DFT results

InGaO₃ [#36]
functional: r²SCAN+D3(BJ)
theoretical electronic band gap: 2.25 eV
measured: InGaO3 (β-Ga2O3 type, C2/m): band gap 3.3 eV (approximate)

InGaBSb₃ [#9]
functional: HISS
theoretical Eg (direct): 1.308 eV
hole eff. mass (directional harmonic avg.): 0.183 m_0

In₃SbTe₂ [#71], at a pressure of 0.5 GPa
functional: r²SCAN+SOC
atomic volume: 29.1 Å³ per atom

MgAl₂HfN₄ [#10]
functional: DFT-HSE06
atomic volume: 9.6 Å³ per atom

LaIrPt [#187]
functional: PET-OMat-S (machine-learned potential)
K0: 129 GPa

ZrCu2Ga [Fm-3m]
functional: DFT (LDA)
density of states N(E) averaged over approximately EF ± 0.2 eV: 0.286 states/eV per atom
Fermi velocity averaged over the Fermi surface: 7.647 10⁵ m/s

NaH₃N₃C₃O₃Cl [#160], (0001) biaxial strain, ε∥ = -2.25%, ε⊥ = 0
functional: r²SCAN+D4
E_strained − E_unstrained: 3.399 meV/atom
average in-plane normal stress (+ tensile, − compressive): -1.926 GPa

LaYO₄ [#1]
functional: DFT-r2SCAN
lattice parameter a: 5.567 Å
b-axis lattice constant: 5.583 Å
cell parameter along the c axis: 5.828 Å
mass per unit volume: 5.696 g/cm³
nearest-neighbor distance averaged over all atoms: 2.002 Å
shortest Y–neighbor distance in the first coordination shell: 2.211 Å

ScMnAsO [#129], (001) biaxial strain, ε = +0.5%
functional: PBEsol+DMFT
largest long-lived d-shell local moment in the paramagnetic state: 3.214 μB
largest instantaneous d-shell magnetic moment: 3.454 μB

CdZn4SSe4 [Imm2]
functional: DFT-PBEsol
softest optical mode frequency at q = 0 (negative if unstable): 40.60 cm^-1
κl,avg (300 K): 6.764 W m⁻¹ K⁻¹
lattice thermal conductivity (κxx + κyy + κzz)/3 at 300 K with one isotope per element: 6.941 W m⁻¹ K⁻¹

Mg₂GaGe [#5]
functional: DFT-PBEsol
lattice parameter a: 4.101 Å
b-axis lattice constant: 9.653 Å
cell parameter along the c axis: 3.964 Å
mass per unit volume: 4.041 g/cm³
nearest-neighbor distance averaged over all atoms: 2.627 Å
Ge–neighbour distance averaged over the 9 closest atoms: 2.810 Å

Ca₂SiO₄ [#70]
functional: PBE0+SOC
softest optical mode frequency at q = 0 (negative if unstable): 116.7 cm^-1

Au [#225]
functional: r²SCAN+D4
atomic volume: 17.4 Å³ per atom
measured: volume 16.88 Å³/atom (293 K, diffraction)

Sb₄GaP₄As [#44], at the lattice parameters of In₄GaP₄As
functional: HSE12s
theoretical electronic band gap: 0.00 eV

Ca₂InGaN₂ [#99], at a pressure of 3 GPa
functional: vdW-DF3-opt1
density of states N(E) averaged over approximately EF ± 0.2 eV: 0.139 states/eV per atom

BaTaNbO₆ [#8], +1.5% uniaxial deformation along [001], cell otherwise fixed
functional: DFT-PBEsol
remark: without LO-TO splitting
ω_max(Γ): 830 cm^-1

MoCu₂Au₂ [#164]
functional: OFR2
E_f: 0.17 eV per atom

Ta₂NbSi₂ [#127]
functional: DFT-PBEsol
atomic volume: 15.5 Å³ per atom

Al₃GaAsSb₃ [#25]
functional: DFT-HSE06
mass per unit volume: 4.441 g/cm³
nearest-neighbor distance averaged over all atoms: 2.572 Å
lattice parameter a: 4.280 Å
b-axis lattice constant: 8.562 Å
cell parameter along the c axis: 6.029 Å
Ga–neighbour distance averaged over the 4 closest atoms: 2.593 Å

Cs4SiGeS6 [Cm], at 8 GPa
functional: DFT-HSE06
atomic volume: 26.3 Å³ per atom

A15 V₃Si [#223], -3% uniaxial deformation along [110], cell otherwise fixed
functional: MS-PBEl
density of states N(E) averaged over approximately EF ± 0.2 eV: 1.386 states/eV per atom
E_strained − E_unstrained: 9.284 meV/atom
uniaxial stress (+ tensile, − compressive): -8.813 GPa

ScAlN₂ [#12]
functional: DFT-PBEsol
E_f: -1.58 eV per atom

zinc-blende GaSb [F-43m], +2% biaxial strain in the (001) plane
functional: PET-OMat-S (machine-learned potential)
remark: without LO-TO splitting
ω_max(Γ): 204 cm^-1
measured: unstrained GaSb (zinc blende, F-43m): highest zone-centre phonon 225.6 cm⁻¹ (Raman scattering)

MgGeN₂ [#194]
functional: SCAN
me*: 0.21 m_0